Simulation summary

compound, symmetry, system, theory, result, measured
RhSn2, I4/mcm, -, LAK, atomic volume 21 Å³ per atom, volume 19.37 Å³/atom (diffraction)
ordered NbTe0.25S1.75, P3m1, shear strain of +3.38% between the [11-20] and [0001] directions, HSE06+D3(BJ), electronic DOS in a window of about ±0.4 eV centered on the Fermi energy 0.411 states/eV per atom, -